DFT-LDA run on Hf2TiS6 [P-3m1] finished: calculated band gap = 0.16 eV
PBEsol+U run on LaAuO2 [R-3m], at 10 GPa finished: calculated smallest direct gap = 2.354 eV
revPBE+D3(BJ) run on SnO [Pmn2_1], +2% [001] uniaxial strain, lateral dimensions fixed (remark: doubtful: it relaxed to a cell whose proportions differ from the given one's by over 8%) finished: electron effective mass = 0.29 electron masses
DFT (PBEsol) run on CdZnS2 [P6_3mc], ε_biax = -1% in the (10-10) plane finished: volume = 21.7 Å³ per atom
r2SCAN meta-GGA run on CuFeSiO4 [Pnma] finished: largest spin moment on one atom = 3.820 μB
DFT (PBEsol) run on NaMoO2 [R-3m], ε_biax = +0.75% in the (11-20) plane finished: volume = 10.3 Å³ per atom
PET-OMAD-S (machine-learned potential) run on Ga2AlSbAs2 [I-4m2] finished: bulk modulus = 58 GPa
DFT (PBEsol) run on RhPtO4 [Cmmm], +1.5% uniaxial strain along [010] finished: volume = 10.6 Å³ per atom
PBE0@PBE run on WMoO6 [Imma], ε_biax = -0.5% in the (100) plane finished: calculated smallest direct gap = 2.396 eV
DFT (PBE) run on Mn3CoCu2Al6 [P2/m], at 4.5 GPa finished: magnetic moment = 0.52 μB per atom
DFT (PBEsol) run on Suzuki phase Na6CdCl8 finished: volume = 23.4 Å³ per atom
MACE-MPA-0 (machine-learned potential) run on Na4CuO3 [Cc] finished: formation energy = -1.20 eV per atom
DFT-LDA run on SnSi3O8 [C2/m], [100]–[010] shear strain: +4.5% finished: electron effective mass = 0.35 electron masses
MACE-MPA-0 (machine-learned potential) run on B4NAsSb2 [R3m] finished: volume = 14.4 Å³ per atom
r2SCAN meta-GGA run on SnSi3C2Ge2 [Pm] finished: lattice constant a = 5.099 Å, lattice constant b = 3.594 Å, lattice constant c = 7.249 Å, density = 4.654 g/cm³, mean distance to the nearest neighbour = 2.044 Å, β of the conventional cell = 90.75 °
SevenNet-l3i5 (machine-learned potential) run on PtBi2 [P-3m1], input structure in space group P-3m1 finished: volume = 27.8 Å³ per atom; vs observed: PtBi2 (Pa-3): volume 25.08 Å³/atom (diffraction)